Calculated properties

| compound | space group | system | experimental value | theory | remark | result |
|---|---|---|---|---|---|---|
| ScBN2 | P3m1 | at 5 GPa | - | PET-OMat-S (machine-learned potential) | - | cell volume per atom 10.0 Å³/atom |
| orthorhombic In2ClI | Amm2 | - | - | LDA | - | cell volume per atom 30.2 Å³/atom |
| tetragonal WPt3 | I4/mmm | - | - | PBE | - | cell volume per atom 15.5 Å³/atom |
| tetragonal Hg5SeTe4 | I-4 | - | - | PET-OMat-S+D3(BJ) (machine-learned potential) | - | cell volume per atom 34.0 Å³/atom |
| hexagonal ReSSe | P-6m2 | - | - | r2SCAN+rVV10 | - | N(E) within ~0.2 eV of EF 0.957 states/eV per atom |
| CaMnNiP2 | I-4m2 | - | - | SevenNet-0 (machine-learned potential) | doubtful: it relaxed to a cell whose proportions differ from the given one's by over 8% | heat of formation -0.85 eV per atom |
| cubic Co4N (tetracobalt nitride) | Pm-3m | - | - | WC | - | computed energy band gap 0.00 eV |
| KFe2PBr | I4mm | at 2 GPa | - | LAK | - | net spin moment 1.23 μB/atom |
| CrN | P-6m2 | - | CrN (Fm-3m): volume = 8.92 Å³/atom (diffraction) | PBEsol | - | cell volume per atom 7.8 Å³/atom |
| tetragonal CuInO2 (copper indium oxide) | P4mm | - | - | PBE+D3(BJ) | - | mass density 7.191 g cm⁻³; mean distance to the closest neighbouring atom 2.074 Å; unit-cell edge length a 3.958 Å; unit-cell parameter c 3.100 Å; average nearest-neighbor distance at the 4-coordinate Cu site 1.986 Å |
| rhombohedral BiAlO3 | R3c | -1% biaxial strain in the (0001) plane | - | HSE06@PBE | - | computed energy band gap 4.06 eV |
| monoclinic MnPdP2O7 | C2/c | - | - | PBE+U | - | unit-cell edge length a 13.41 Å; lattice constant b 5.309 Å; unit-cell parameter c 8.986 Å; β (conventional cell) 102.1 deg |
| tetragonal Al2AsPO8 | I-4 | - | - | r2SCAN+rVV10 | - | computed Eg^dir 5.276 eV |
| hexagonal WReS4 | P-6m2 | - | - | PBE+D3(BJ) | - | cell volume per atom 17.2 Å³/atom |
| triclinic RbAgIn2Br8 | P-1 | at 1 GPa | - | SevenNet-0 (machine-learned potential) | - | cell volume per atom 31.7 Å³/atom |
| rhombohedral SbAlNP | R3m | - | - | LDA | without LO-TO splitting | highest Γ-point phonon frequency 605 cm^-1 |
| orthorhombic Tm2ZrV3Ge6 | Immm | - | - | PBE | - | heat of formation -0.57 eV per atom |
| orthorhombic InS (indium(II) sulfide) | Pnnm | +2.4% biaxial strain in the (100) plane | unstrained InS (Pnnm): highest zone-centre phonon = 317.6 cm⁻¹ (single crystal, 300 K, Raman scattering) | MACE-MPA-0 (machine-learned potential) | doubtful: it relaxed to a cell whose proportions differ from the given one's by over 8%; without LO-TO splitting | highest Γ-point phonon frequency 294 cm^-1 |
| orthorhombic Ti2SiGe | Pmmm | - | - | LDA | - | cell volume per atom 14.5 Å³/atom |
| tetragonal Pd2GeSi2 | I4/mmm | on the lattice of Ni2GeSi2 | - | PBEsol | - | N(E) within ~0.2 eV of EF 0.242 states/eV per atom |
| wurtzite gallium monophosphide | - | +1.5% biaxial strain in the (0001) plane | unstrained GaP (F-43m): volume = 20.24 Å³/atom (diffraction) | PET-OMAD-S (machine-learned potential) | - | cell volume per atom 20.6 Å³/atom |
| tetragonal MgCd2ZnTe4 | I-4 | -1% biaxial strain in the (001) plane | - | PBE | - | electron band mass 0.10 m_0 |
| hexagonal TiMo3N4 | P-6m2 | +1% biaxial strain in the (11-20) plane | - | r2SCAN | - | cell volume per atom 10.1 Å³/atom |
| cubic In2Os2O7 | Fd-3m | on the lattice of Bi2Os2O7 | - | r2SCAN | - | N(E) within ~0.4 eV of EF 0.287 states/eV per atom; spin polarization P close to the Fermi level -93.36 %; highest spin moment of any atom 1.624 Bohr magnetons |
| cubic strontium titanium trioxide | - | - | - | r2SCAN | - | lowest zone-center optical phonon frequency (negative if imaginary) -83.04 cm^-1 |
| trigonal IrSe2 (iridium(IV) selenide) | P-3m1 | - | - | PBE+D3(BJ) | - | lowest zone-center optical phonon frequency (negative if imaginary) 151.9 cm^-1 |
| hexagonal VMn2 | P63/mmc | on the lattice of TiMn2 | - | TPSS | doubtful: the average over energy may be far from the value at the Fermi level itself, and can even change the other way | N(E) within ~0.4 eV of EF 1.563 states/eV per atom |
| orthorhombic perovskite calcium manganese oxide | - | - | - | LDA | not the ground state | net spin moment 0.59 μB/atom |
| tetragonal MgLuIn3Zn3 | P-4m2 | - | - | PET-OMat-S (machine-learned potential) | - | cell volume per atom 20.8 Å³/atom |
| hexagonal MoRu | P-6m2 | at 7.5 GPa | - | PBEsol | - | lowest zone-center optical phonon frequency (negative if imaginary) 140.1 cm^-1 |
| tetragonal BaInBi | I41md | - | - | PBEsol | - | computed energy band gap 0.00 eV |
| orthorhombic Ba3ZrSn2O9 | Cmmm | - | - | PBE | doubtful: it includes the strain energy of another functional's geometry | heat of formation -2.55 eV per atom |